Formula	Symmetry	measured	Theory	Volume after relaxation with a machine-learning interatomic potential instead of DFT [A^3/atom]	MLFF formation energy E_form of the MLFF-optimised structure without DFT re-optimisation [eV/atom]	MLIP energy above competing phases (MLIP-relaxed structure, no DFT relaxation) [meV per atom]
tetragonal Pd₂Ga₃	I4/mmm	-	a learned potential, on a structure that the potential relaxed and DFT didn't	14.74	-0.543	77
BaPt3Se4	Pm-3n	-	a learned potential, on a structure that the potential relaxed and DFT didn't	21.85	-0.659	190
K2NiBi2	P4/mbm	-	a learned potential, on a structure that the potential relaxed and DFT didn't	29.59	-0.172	178
tetragonal ScIr₄B₄	P4₂/n	-	a learned potential, on a structure that the potential relaxed and DFT didn't	11.43	-0.449	68
tetragonal Pt₄Si	I4/mcm	-	a learned potential, on a structure that the potential relaxed and DFT didn't	14.88	-0.326	67
orthorhombic Ca₅Ag₃Si₅	Imm2	-	a learned potential, on a structure that the potential relaxed and DFT didn't	22.27	-0.378	50
cubic Ir₂BeSi	Fm3̄m	-	a learned potential, on a structure that the potential relaxed and DFT didn't	11.67	-0.662	40
ScVO4	Cmcm	ScVO4 (I41/amd): volume = 11.72 Å³/atom (diffraction)	a learned potential, on a structure that the potential relaxed and DFT didn't	12.88	-3.073	8
monoclinic Fe₃Si₄O₁₀Cl₂	C2/m	-	a learned potential, on a structure that the potential relaxed and DFT didn't	12.24	-2.511	14
tetragonal TiNiCuSi₂	P4/nmm	-	a learned potential, on a structure that the potential relaxed and DFT didn't	13.12	-0.427	99
tetragonal Sr₂NiSn₂	P4/mbm	-	a learned potential, on a structure that the potential relaxed and DFT didn't	27.18	-0.405	218
ZrPdAu2	Fm-3m	-	a learned potential, on a structure that the potential relaxed and DFT didn't	17.19	-0.532	130
Cs2Pd2Pt	C2/m	-	a learned potential, on a structure that the potential relaxed and DFT didn't	29.79	0.160	186
hexagonal Ba₃BiO	P6₃/mmc	-	a learned potential, on a structure that the potential relaxed and DFT didn't	31.16	-1.672	78
Dy6Ni16Si7	Fm-3m	-	a learned potential, on a structure that the potential relaxed and DFT didn't	13.76	-0.683	18
monoclinic GaRuCl₅	C2/c	-	a learned potential, on a structure that the potential relaxed and DFT didn't	21.32	-0.959	76
orthorhombic FeAsO₄	C222₁	FeAsO4 (P21/c): volume = 12.36 Å³/atom (diffraction), formation enthalpy = -899 kJ/mol (298.15 K, calorimetry)	a learned potential, on a structure that the potential relaxed and DFT didn't	15.59	-1.528	55
cubic Pr₃Pd₆In₂	Im3̄m	-	a learned potential, on a structure that the potential relaxed and DFT didn't	20.49	-0.802	43
rhombohedral Ti₃Ta₂Ag₂C₃	R3m	-	a learned potential, on a structure that the potential relaxed and DFT didn't	13.46	-0.602	25
cubic Zr₆TiS₈	Fm3̄m	-	a learned potential, on a structure that the potential relaxed and DFT didn't	18.00	-1.664	170
Zr2RePt	Fm-3m	-	a learned potential, on a structure that the potential relaxed and DFT didn't	17.85	-0.627	94
Re2ZnSi3	P4/nmm	-	a learned potential, on a structure that the potential relaxed and DFT didn't	13.32	-0.227	87
hexagonal SrAl₃	P6₃/mmc	-	a learned potential, on a structure that the potential relaxed and DFT didn't	23.64	-0.177	102